Computed values

Task: estimate the DFT (r2SCAN) result for a neutral oxygen vacancy (VO) in quadruple perovskite Fe₄Cu₃CdO₁₂ (40-atom cell, chemical potentials of the pure elements).
Answer: ΔEf 1.88 eV

Q: What does DFT (r2SCAN) give for Ru2NiPtAl4 [Cmmm]?
A: The density of states N(E) averaged over approximately EF ± 0.4 eV is 0.211 states/eV per atom and the ΔE_mix vs. P4/mmm RuPtAl₂ and P4/mmm RuNiAl₂ is -2.106 meV/atom.

Task: estimate the PET-OMat-S (machine-learned potential) result for Cr substituting for W (site 1 of 2) in MgW4Ir5 [P4/mmm] (1 in 16).
Answer: substitution energy E_sub 0.24 eV

Task: estimate the DFT (r2SCAN) result for the (010) surface of MoPAs [Cmc21] (11.5 Å film).
Answer: density of states N(E) averaged over approximately EF ± 0.2 eV 0.288 states/eV per atom

Q: What does SevenNet-l3i5 (machine-learned potential) give for S substituting for P in SrFe2P4 [I4/mmm] (1 in 16)?
A: The substitution energy E_sub is 0.27 eV.

Task: estimate the N12 result for Cr₆GaGe [Pm-3, #200].
Answer: density of states N(E) averaged over approximately EF ± 0.4 eV 0.762 states/eV per atom

Q: What does hybrid DFT (HSE06) give for YNbN2 [P63/mmc] (remark: doubtful: it includes the strain energy of another functional's geometry)?
A: The ΔEf is -1.56 eV/atom.

Q: What does DFT (r2SCAN) give for LaZrGe [P4/nmm, #129]?
A: The density of states N(E) averaged over approximately EF ± 0.4 eV is 1.117 states/eV per atom.

Task: estimate the AM05 result for a neutral germanium vacancy (VGe) (next to 1 C) in Ge₂Si₂C [Cm, #8] (50-atom cell, chemical potentials of the pure elements) (remark: doubtful: it includes the strain energy of another functional's geometry).
Answer: ΔEf 1.96 eV

Q: What does rVV10 give for a niobium-for-tantalum substitution (NbTa) in HfTaSe [P4/nmm, #129] (site fraction 1/8)?
A: The density of states N(E) averaged over approximately EF ± 0.4 eV is 0.608 states/eV per atom.

Task: estimate the r2SCAN+SOC result for the (100) surface of Y2Cu2Ga [Immm] (8.2 Å film).
Answer: theoretical VBM–CBM gap 0.00 eV

Q: What does RS-DDH give for Mg2GaAl3O8 [R3m]?
A: The median optical excitation energy is 15.73 eV.

Q: What does r2SCAN-L give for a potassium-for-strontium substitution (KSr) (3-fold site) in Sr₇H₁₂Cl₂ [P-6, #174] (site fraction 1/14) (remark: doubtful: it includes the strain energy of another functional's geometry)?
A: The substitution energy E_sub is 3.68 eV.

Task: estimate the HSE12 result for LiInSi₂O₆(001) [C2/c, #15] (slab thickness = 5.1 Å).
Answer: electron affinity (EA) 3.89 eV

Q: What does SevenNet-0 (machine-learned potential) give for SrMg₂P₂O₈ [P-3, #147]?
A: The C44 is 24.82 GPa, the Voigt-Reuss-Hill Poisson ratio ν_VRH is 0.335, the longitudinal sound speed in the polycrystalline material is 6.207 km s⁻¹, the polycrystalline transverse sound velocity is 3.094 km s⁻¹ and the Debye temperature ΘD from the average sound velocity is 421.9 K.

Q: What does r2SCAN+rVV10 give for C1b MnPtSn?
A: The mean atomic volume is 19.6 A^3/atom.
Measurements on it find a volume of 20.47 Å³/atom (diffraction).